DFT results

Compound & Symmetry & System & Method & Remark & Result & lab value \\
\hline
tetragonal Cs2F5KOSn & I4mm, tetragonal & uniaxially strained by -2.4% along [110] & HSE & - & lattice constant a 6.509 angstrom; c-axis lattice parameter 9.428 angstrom; crystal density 4.446 g/cm3; mean distance to the closest neighbouring atom 2.293 angstrom; minimum distance from Sn to its nearest neighbors 1.898 angstrom; distance from tin to the furthest atom in its first coordination sphere 2.052 angstrom & - \\
1T-NbTe2 & P-3m1 & -0.8% uniaxial strain along [11-20] & r2SCAN+D3(BJ) & - & lattice constant a 3.686 angstrom; c-axis lattice parameter 6.878 angstrom; crystal density 7.179 g/cm3; mean distance to the closest neighbouring atom 2.793 angstrom; minimum distance from Nb to its nearest neighbors 2.793 angstrom; distance from niobium to the furthest atom in its first coordination sphere 2.797 angstrom & NbTe2 (P-3m1): a = 3.66 Å (nanostructure); unstrained NbTe2 (monoclinic, distorted octahedral, C2/m): density 7.37 g/cm³ \\
tetragonal barium strontium cobalt phosphide BaSrCo4P8 & P4/mmm, tetragonal & at 6 gigapascals & r²SCAN & - & lattice constant a 6.477 angstrom; c-axis lattice parameter 5.342 angstrom; crystal density 5.249 g/cm3; mean distance to the closest neighbouring atom 2.271 angstrom; minimum distance from P to its nearest neighbors 2.130 angstrom; distance from phosphorus to the furthest atom in its first coordination sphere 2.230 angstrom & - \\
hexagonal vanadium germanide V5Ge3 & P6_3/mcm, hexagonal & - & r²SCAN & doubtful & lattice constant a 7.262 angstrom; c-axis lattice parameter 4.945 angstrom; crystal density 6.949 g/cm3; mean distance to the closest neighbouring atom 2.479 angstrom; minimum distance from Ge to its nearest neighbors 2.481 angstrom; distance from germanium to the furthest atom in its first coordination sphere 2.951 angstrom & a = 7.273, c = 4.958 Å (D8_8 type, hot-pressed specimen with 40 at-% Ge, X-ray diffraction) \\
Cu3Co4Ni5 & Pmm2 & - & r²SCAN & - & lattice constant a 3.442 angstrom; b-axis length 3.569 angstrom; c-axis lattice parameter 10.68 angstrom; crystal density 9.107 g/cm3; mean distance to the closest neighbouring atom 2.462 angstrom; minimum distance from Co to its nearest neighbors 2.437 angstrom & - \\
tetragonal VCrPt6 intermetallic & P4/mmm, tetragonal & biaxial ε_∥ = -0.75%, (001) plane & r²SCAN & - & lattice constant a 5.460 angstrom; c-axis lattice parameter 3.934 angstrom; crystal density 18.03 g/cm3; mean distance to the closest neighbouring atom 2.715 angstrom; minimum distance from Cr to its nearest neighbors 2.730 angstrom; distance from chromium to the furthest atom in its first coordination sphere 2.771 angstrom & - \\
tetragonal BiNTe2U2 & P-4m2, tetragonal & - & GGA-PBEsol & - & lattice constant a 3.984 angstrom; c-axis lattice parameter 8.982 angstrom; crystal density 11.12 g/cm3; mean distance to the closest neighbouring atom 2.953 angstrom & - \\
rhombohedral titanium nickel sulfide Ti3NiS6 & R-3, rhombohedral & - & GGA-PBEsol & - & lattice constant a 5.763 angstrom; c-axis lattice parameter 16.70 angstrom; crystal density 4.094 g/cm3; mean distance to the closest neighbouring atom 2.350 angstrom & a = 5.88, c = 16.98 Å (diffraction) \\
monoclinic ordered Si0.5Ge0.25Sn0.25 & P2/m, monoclinic & biaxial ε_∥ = +1.5%, (010) plane & r²SCAN & - & lattice constant a 7.174 angstrom; b-axis length 4.044 angstrom; c-axis lattice parameter 7.216 angstrom; crystal density 4.164 g/cm3; mean distance to the closest neighbouring atom 2.480 angstrom; minimum distance from Ge to its nearest neighbors 2.443 angstrom & - \\
LiH3N3C3O3Cl & R3m & - & GGA-PBEsol & - & lattice constant a 7.704 angstrom; crystal density 1.736 g/cm3; mean distance to the closest neighbouring atom 1.262 angstrom & a = 7.708, c = 9.448 Å (synchrotron powder X-ray diffraction) \\
orthorhombic C4Ge4PbSi6Sn & Amm2, orthorhombic & - & r²SCAN & - & lattice constant a 6.435 angstrom; b-axis length 7.795 angstrom; c-axis lattice parameter 10.70 angstrom; crystal density 5.154 g/cm3; mean distance to the closest neighbouring atom 2.089 angstrom & - \\
C14H10N2 & P21/c & - & r2SCAN+D3(BJ) & - & lattice constant a 10.60 angstrom; b-axis length 5.497 angstrom; c-axis lattice parameter 8.103 angstrom; crystal density 1.471 g/cm3; mean distance to the closest neighbouring atom 1.141 angstrom; lattice parameter β (conventional cell) 99.43 ° & a = 10.756, b = 5.601, c = 8.329 Å (single crystal, 296 K, single-crystal X-ray diffraction, on the paper's own axes) \\
TiCr2NbO8 & C222 & - & r²SCAN & - & lattice constant a 5.381 angstrom; b-axis length 9.507 angstrom; c-axis lattice parameter 5.371 angstrom; crystal density 4.506 g/cm3; mean distance to the closest neighbouring atom 1.928 angstrom; minimum distance from O to its nearest neighbors 1.899 angstrom & - \\
BaCaZn2 & R3m & - & r²SCAN & doubtful: the k-mesh, or the interpolation on it, may be too coarse & lattice constant a 4.476 angstrom; c-axis lattice parameter 23.27 angstrom & - \\
tetragonal niobium ruthenium silicide NbRu5Si4 & P4/mmm, tetragonal & - & r²SCAN & - & lattice constant a 2.911 angstrom; c-axis lattice parameter 15.34 angstrom; crystal density 9.078 g/cm3; mean distance to the closest neighbouring atom 2.511 angstrom & - \\
orthorhombic hafnium zirconium titanium oxide HfZr2TiO8 & C222, orthorhombic & biaxial ε_∥ = -3%, (010) plane & GGA-PBEsol & - & lattice constant a 5.390 angstrom; b-axis length 10.84 angstrom; c-axis lattice parameter 5.396 angstrom; crystal density 5.655 g/cm3; mean distance to the closest neighbouring atom 1.970 angstrom; minimum distance from O to its nearest neighbors 1.916 angstrom & - \\